crystal & symmetry & case & functional & remark & result & measured \\
\hline
Zn$_5$HgSe$_6$ & Pm & (001)-plane biaxial strain: +1% & mBJ & - & harmonic mean of the directional hole effective masses 0.449 m₀ & - \\
ZnPbSeTe & Fmmm & - & revPBE & - & enthalpy of formation -0.10 eV atom⁻¹ & - \\
SrPdCdCu & F-43m & - & SevenNet-0 (machine-learned potential) & - & lowest zone-centre optic mode frequency (negative when imaginary) 16.72 cm-1 & - \\
10H-ZnS & P63mc & -3% uniaxial strain along [11-20] & GGA-PBEsol & - & atomic volume 19.0 Å^3/atom & unstrained ZnS (10-layer polytype, P63mc): volume = 19.76 Å³/atom (diffraction) \\
NbScH$_2$ & Pmmm & under uniaxial strain of +1.6% in the [100] direction & GGA-PBEsol & - & near-Fermi-level density of states (DOS, window half-width ≈ 0.2 eV) 0.475 states/eV per atom; Fermi-surface average of v$_F$ 3.154 10⁵ m/s; strain energy E$_s$ 1.928 meV/atom; uniaxial stress (+ tensile, − compressive) 3.130 GPa & - \\
ZrHfS$_4$ & C2/m & (100)-plane biaxial strain: +0.5% & PBE+D3(BJ) & - & distance from hafnium to the furthest atom in its first coordination sphere 2.542 Å; out-of-plane strain ε$_⊥$ for the (100) orientation -0.198 % & - \\
MoTiN$_2$ & P4/mmm & - & GGA-PBE & - & atomic volume 10.0 Å^3/atom & - \\
NaNbO3 & R3c & - & GGA-PBEsol & - & bulk modulus 116 GPa & NaNbO3 (Pbcm): bulk modulus = 157.5 GPa (298 K) \\
NbTiN$_2$ & P2/m & - & r²SCAN & - & near-Fermi-level density of states (DOS, window half-width ≈ 0.4 eV) 0.422 states/eV per atom & - \\
V2H & I41/amd & - & GGA-PBE & - & near-Fermi-level density of states (DOS, window half-width ≈ 0.4 eV) 0.714 states/eV per atom & - \\
Al3Sb2As & P3m1 & - & PET-MAD-S 1.6 (machine-learned potential) & without LO-TO splitting & highest Γ-point phonon frequency 355 cm-1 & - \\
graphite (C) & P6$_3$/mmc & (0001)-plane biaxial strain: +2% & r2SCAN+rVV10 & - & out-of-plane strain ε$_⊥$ for the (0001) orientation 0.437 % & - \\
In$_2$Cd$_3$ & P-3m1 & - & PET-OMAD-S (machine-learned potential) & without LO-TO splitting & highest Γ-point phonon frequency 128 cm-1 & - \\
CoFeB$_2$ & Pmc2$_1$ & (001)-plane biaxial strain: -3.6% & PET-OMat-S (machine-learned potential) & - & atomic volume 7.6 Å^3/atom & - \\
GeSi$_3$ & C2 & (001)-plane biaxial strain: -1.5% & MACE-MPA-0 (machine-learned potential) & - & strain energy E$_s$ 3.634 meV/atom; mean biaxial stress (tension positive) -1.761 GPa & - \\
Ti$_3$SrBa$_2$O$_9$ & Cmmm & (001)-plane biaxial strain: +2% & MACE-MPA-0 (machine-learned potential) & - & atomic volume 13.2 Å^3/atom & - \\